DFT results

Measurements on LuTe (Fm-3m) find a volume of 26.48 Å³/atom (diffraction). At the r2SCAN meta-GGA level, LuTe (lutetium monotelluride) (space group P-6m2, no. 187) shows an atomic volume of 27.6 A^3/atom.
According to DFT (PBEsol), SrCaIrRh3 (space group R3m) has a DOS within ~0.2 eV of EF of 1.062 states/eV per atom.
According to DFT (PBEsol), chalcopyrite silver gallium ditelluride (+0.5% (001) biaxial strain) (remark: doubtful: the gap is so narrow that the bands may be inverted) has a hole effective mass (harmonic mean over directions) of 0.075 m_0.
According to r2SCAN meta-GGA, Ag5AsGa (space group P4/mmm, no. 123) (remark: doubtful: two programs disagree under PBEsol) has an optical constant n at 193 nm of 1.044 and an optical constant k at λ = 193 nm of 1.646.
According to DFT-LDA, La3Ni2Pd (space group P4/mmm, no. 123) (remark: doubtful: it includes the strain energy of another functional's geometry) has a formation enthalpy of -0.33 eV per atom.
According to vdW-DF-C09, IrNiCu3Al5 (space group Cm) (+4.5% shear strain between [100] and [010]) has a DOS within ~0.2 eV of EF of 0.313 states/eV per atom.
According to EAM (force field), L1₁-ordered CuPt (-1.5% uniaxial strain parallel to [11-20]) has an atomic volume of 12.8 A^3/atom.
According to HSE06 hybrid DFT, CoCuPtTi (space group Pmmm, no. 47) (at 6 GPa) has an atomic volume of 12.5 A^3/atom.
According to TM, As2V3 (space group P4/m, no. 83) (-4.5% (110) biaxial strain) has a DOS within ~0.4 eV of EF of 0.717 states/eV per atom, a spin polarization near EF of 8.80 % and a maximum local spin moment of 1.277 μB.
According to r2SCAN meta-GGA, Au3Cu3Ga2 (space group Pmmm) has a mass density of 13.01 g/cm³, a ⟨dNN⟩ of 2.691 angstrom, a unit-cell edge length a of 3.947 angstrom, a lattice parameter b of 3.981 angstrom, a unit cell dimension c of 7.479 angstrom and a mean distance between the gold site and the 12 closest atoms of 2.764 angstrom.
At the HSE06 hybrid DFT level, NbO6Pb2Y (space group C2/m, no. 12) shows a formation enthalpy of -2.39 eV per atom.
In experiments on Co (Fm-3m), the volume is 11.13 Å³/atom (291 K, diffraction). At the HSE06 hybrid DFT level, Co (cobalt metal) (space group Pm-3n, no. 223) shows an atomic volume of 11.8 A^3/atom.
At the r2SCAN meta-GGA level, BiIn2Ni3 (space group P6/mmm, no. 191) (ε_biax = +2.25% in the (0001) plane, all other strains zero) shows a calculated electronic band gap of 0.00 eV.
At the r²SCAN+rVV10 level, Ge3SiC4 (space group P-6m2) (+1% uniaxial strain along [11-20]) shows an electron effective mass of 0.37 m_0.
At the DFT (PBEsol) level, Al2As3Ga5Sb4 (space group R3m, no. 160) shows a formation enthalpy of -0.17 eV per atom.
At the PET-OMat-S (machine-learned potential) level, IrB (iridium monoboride) (space group P-6m2, no. 187) shows an atomic volume of 10.9 A^3/atom.